First-principles data

At the r2SCAN+rVV10 level, K2ThSnTe4 (potassium thorium tin telluride) (P2/m) shows a computed minimum direct band gap with spin-orbit coupling of 1.23 eV.
At the r2SCAN level, KHgF2 (potassium mercury fluoride) (Pm) shows a computed minimum direct band gap with spin-orbit coupling of 3.67 eV.
According to r2SCAN+rVV10, CaSnGeCl6 (P42nm) has a computed minimum direct band gap with spin-orbit coupling of 3.03 eV.
At the r2SCAN+rVV10 level, RbGeIBr2 (P21/m) shows a computed minimum direct band gap with spin-orbit coupling of 2.85 eV.
According to r2SCAN, NaHgBF4 (C2/m) has a computed minimum direct band gap with spin-orbit coupling of 2.57 eV.
At the r2SCAN+rVV10 level, KLuMgTe3 (potassium lutetium magnesium telluride) (Cmcm) shows a computed minimum direct band gap with spin-orbit coupling of 1.82 eV.
At the r2SCAN level, Cs2Te4O9 (I-42d) shows a computed minimum direct band gap with spin-orbit coupling of 3.01 eV.
At the r2SCAN+rVV10 level, RaAcCuTe3 (radium actinium copper telluride) (Cmcm) shows a computed minimum direct band gap with spin-orbit coupling of 1.36 eV.
At the r2SCAN+rVV10 level, Na2HgIn2I6 (sodium mercury indium iodide) (P-1) shows a computed minimum direct band gap with spin-orbit coupling of 2.07 eV.
At the r2SCAN+rVV10 level, PbAl2Se2S2 (Cccm) shows a computed minimum direct band gap with spin-orbit coupling of 2.06 eV.
When PbSbO2Br (alloy, I4/mmm) is measured, the band gap is 2.67 eV (UV/Vis diffuse reflectance). According to r2SCAN, PbSbO2Br (Cmcm) has a computed minimum direct band gap with spin-orbit coupling of 2.21 eV.
At the r2SCAN level, Ag3B6O10I (Pnma) shows a computed minimum direct band gap with spin-orbit coupling of 2.98 eV.
At the r2SCAN+rVV10 level, Ca3LaSb3 (calcium lanthanum antimonide) (P213) shows a computed minimum direct band gap with spin-orbit coupling of 0.90 eV.
According to r2SCAN, Rb2YIO6 (R-3m) has a computed minimum direct band gap with spin-orbit coupling of 2.80 eV.
At the r2SCAN+rVV10 level, HgHfCl6 (mercury hafnium chloride) (R-3) shows a computed minimum direct band gap with spin-orbit coupling of 2.56 eV.
At the r2SCAN+rVV10 level, Cs6Au2OCl2 (C2/m) shows a computed minimum direct band gap with spin-orbit coupling of 1.79 eV.